DFT results

Compound  Symmetry  Case  Method  Remark  Result  lab value
SnGeSi₁₀  Cm  -  GFN1-xTB (tight binding)  -  B0 81 GPa  -
WMoS4  -  sheet  GGA-PBE  -  heat of formation -0.69 eV per atom  -
intermetallic RuNiGaAl  P4mm  -  GGA-PBEsol  without LO-TO splitting  highest phonon wavenumber at q = 0 (without LO–TO splitting) 349 cm⁻¹  -
tantalum tungsten molybdenum phosphide TaWMo₂P₄  Pmm2  point defect As_{P} (next to 2 Mo and 4 W), under -0.8% of biaxial strain in the (001) plane (on the ordered crystal's own axes), 12.5% As  GGA-PBE  -  unit-cell edge length a 3.201 angstrom; cell parameter along the b axis 3.234 angstrom; unit cell dimension c 11.54 angstrom; mean dopant-site bond length (CN = 6) 2.516 angstrom; change in average atomic volume 1.115 %  -
Cd3Zn3TeS2Se3  P31m  (10-10) surface, 12.6 Å film  GGA-PBE  -  surface formation energy 0.25 J m⁻²  -
hafnium telluride Hf₅Te₄  I4/m  (001) face, 7.6 Å film  GGA-PBE  -  average nearest-neighbor distance 2.886 angstrom; slab thickness between the outermost nuclei 6.369 angstrom; shortest interatomic distance 2.867 angstrom  -
titanium vanadium germanide TiVGe₄  F222  (110) face, 4.2 Å film  r²SCAN  -  WF 4.52 eV  -
TiReSi  P31m  V substituting for Re, 1 in 9  AM05  doubtful: it includes the strain energy of another functional's geometry  substitutional energy 0.53 eV  -
SnSiO4  Cmmm  (010) surface, 12.7 Å film  PBE0@PBE  -  electron affinity χ 4.69 eV  -
CuGaAsCl  Cc  -  PBE+D4  doubtful: it includes the strain energy of another functional's geometry  heat of formation -0.26 eV per atom  -
scheelite-type HfGeO₄  -  point defect N_{O}, 1 in 16  GGA-PBEsol  -  total spin magnetic moment of the cell 1 Bohr magnetons; maximum local spin moment 0.518 Bohr magnetons  -
nickel indium antimonide Ni₄InSb  P6̄m2  -  PET-OMat-S (machine-learned potential)  -  B0 144 GPa  -
matlockite (PbFCl)  -  (100) face, 6.1 Å film  PBE+SOC  -  computed direct band gap 2.932 eV  bulk PbFCl (P4/nmm): optical gap = 4.59 eV (single crystal, transmission edge)
orthorhombic InS  -  -  GGA-PBEsol  -  unit-cell edge length a 4.367 angstrom; cell parameter along the b axis 10.67 angstrom; unit cell dimension c 3.946 angstrom; density ρ 5.305 g cm⁻³; average nearest-neighbor distance 2.514 angstrom; shortest interatomic distance 2.514 angstrom  a = 4.451, b = 10.65, c = 3.946 Å (orthorhombic, single crystal, 275 K, single-crystal X-ray diffraction, on the paper's own axes), density = 5.2 g/cm³ (orthorhombic, 298 K)
AgBiPCl  -  point defect S_{P} in a sheet, under +1% of biaxial strain in its plane, 11.1% S  WC  doubtful  WF 3.69 eV  -
SrSi2  P4332  (001) surface, 6.6 Å film  PET-MAD-S 1.6+D3(BJ) (machine-learned potential)  -  surface formation energy 1.00 J m⁻²  -
GeSiO₄  I4₁/amd  -  GGA-PBE  -  frequency of the highest optical mode at Γ in the computed cell 948.8 cm⁻¹  -
Cu₁₀Hg₂Sb₄S₁₃  I4̄2m  -  GGA-PBEsol  -  unit-cell edge length a 10.27 angstrom; unit cell dimension c 10.64 angstrom  -
BiSb₃S₃Te₃  -  freestanding sheet  LAK  doubtful  VBM depth below vacuum 5.43 eV  -
SiO₂  Cc  (010) face, 4.4 Å film  GGA-PBE  -  VBM depth below vacuum 8.26 eV  SiO2 (amorphous): ionisation energy = 9.4 eV
thorium chromium boride ThCr₂B₆  Immm  point defect F_{B} (site 2 of 2), 5.56% F  r²SCAN  -  unit-cell edge length a 3.107 angstrom; cell parameter along the b axis 6.658 angstrom; unit cell dimension c 8.443 angstrom; mean dopant-site bond length (CN = 3) 2.097 angstrom; change in average atomic volume 2.845 %  -
indium aluminum phosphide In₃Al₂P₅  Imm2  point defect Vac_{P}× (site 1 of 3), 30-atom cell, from the pure elements  r²SCAN  doubtful: it includes the strain energy of another functional's geometry  defect formation energy 3.17 eV  -
manganese zinc telluride MnZnTe₂  P3̄m1  (101̄0) face, 3.6 Å film  DFT-LDA  -  computed Eg 0.00 eV  bulk MnZnTe2 (alloy, F-43m): optical gap = 2.0 eV (UV-vis-NIR absorption edge)
Cd₂Bi₂S₄IBr  Cm  -  MACE-MPA-0 (machine-learned potential)  -  Voigt–Reuss–Hill shear modulus 13.71 GPa; Young's modulus (Voigt–Reuss–Hill average) 34.45 GPa; frequency of the highest optical mode at Γ in the computed cell 301.7 cm⁻¹; CdBiS₂Br–CdBiS₂I mixing energy (C2/m endmembers as reference) -0.244 meV/atom; Voigt-Reuss-Hill Poisson ratio ν_VRH 0.256; longitudinal sound velocity vl (polycrystalline) 2.664 km s⁻¹  -